Task: estimate the DFT-LDA result for CsH₂PO₃Te in Cm (remark: doubtful).
Answer: hole conductivity effective mass (directional harmonic mean) 1.723 m_e

Q: What does GGA-PBEsol give for PbGa₄Si in R3m (uniaxially strained by +2% along [0001])?
A: The lattice parameter a is 3.868 Å, the cell length c is 29.02 Å, the density is 6.811 g/cc, the mean nearest-neighbour (NN) spacing is 2.682 Å, the min. Si–1NN distance is 2.560 Å and the maximum first-shell bond length around silicon is 2.697 Å.

Task: estimate the PET-OMat-S (machine-learned potential) result for Au5Ni3Sn8 in P-3m1 (remark: without LO-TO splitting).
Answer: ω_max(Γ) 225 cm-1

Task: estimate the PBE+D3(BJ) result for SnTiS₄ in P2/m.
Answer: mean density of states in a window of roughly ±0.4 eV centred on E_F 0.205 states/eV per atom

Task: estimate the MACE-MPA-0 (machine-learned potential) result for a 2D sheet of molybdenum ditelluride.
Answer: average in-plane Young's modulus of the sheet 82.38 N/m

Q: What does GGA-PBE give for Ga3InO6 in Cm?
A: The calculated minimum vertical band gap is 1.738 eV.
In the lab, In0.5Ga1.5O3 (alloy, monoclinic beta-Ga2O3 type (dominant), C2/m) shows a band gap of 4.55 eV (film).

Task: estimate the PET-OMAD-S (machine-learned potential) result for TiWO₄ in Cmmm (remark: without LO-TO splitting).
Answer: ω_max(Γ) 694 cm-1

Task: estimate the SevenNet-0 (machine-learned potential) result for Sn₃MnTe₄ in Pm3̄m (remark: not the ground state).
Answer: atomic volume 31 Å^3/atom

Task: estimate the r²SCAN result for W2V5N7 in P-6m2.
Answer: mean density of states in a window of roughly ±0.4 eV centred on E_F 0.337 states/eV per atom

Task: estimate the SevenNet-l3i5 (machine-learned potential) result for silver bismuth sulfide in R3̄m.
Answer: lowest zone-center optical phonon frequency (negative if imaginary) 48.61 cm-1

Task: estimate the PET-MAD-S 1.6 (machine-learned potential) result for TaZrC₂ in P4/mmm ((001)-plane biaxial strain: +1.6%).
Answer: energy relative to the unstrained structure 10.94 meV per atom and average in-plane stress (tensile positive) 8.755 GPa

Q: What does MACE-MPA-0 (machine-learned potential) give for AlGa₂ScO₆ in R3?
A: The incompressibility is 185 GPa.

Q: What does GGA-PBEsol give for Sn₂V in Fddd?
A: The lattice parameter a is 5.445 Å, the unit-cell parameter b is 9.354 Å, the cell length c is 18.51 Å, the density is 8.126 g/cc, the mean nearest-neighbour (NN) spacing is 2.755 Å and the min. Sn–1NN distance is 2.759 Å.
As measured, it has a = 5.485, b = 9.488, c = 18.667 Å (diffraction, on the paper's own axes).

Q: What does optB88-vdW give for Ga₄PAs₃ in R3m?
A: The m_e* is 0.04 m_e.
Experimentally, GaP0.25As0.75 (alloy, F-43m) has an electron mass of 0.15 m_e (5.7e+18 carriers per cm³, 300 K, n-type, reflectivity and Faraday rotation).

Task: estimate the GGA-PBE result for Ga₆WZr in C2/m ((010)-plane biaxial strain: +1%).
Answer: maximum first-shell bond length around tungsten 2.957 Å and ε_zz (z normal to the (010) plane) -0.784 %

Task: estimate the HSEsol result for AlBN2 in Cm.
Answer: calculated minimum vertical band gap 2.232 eV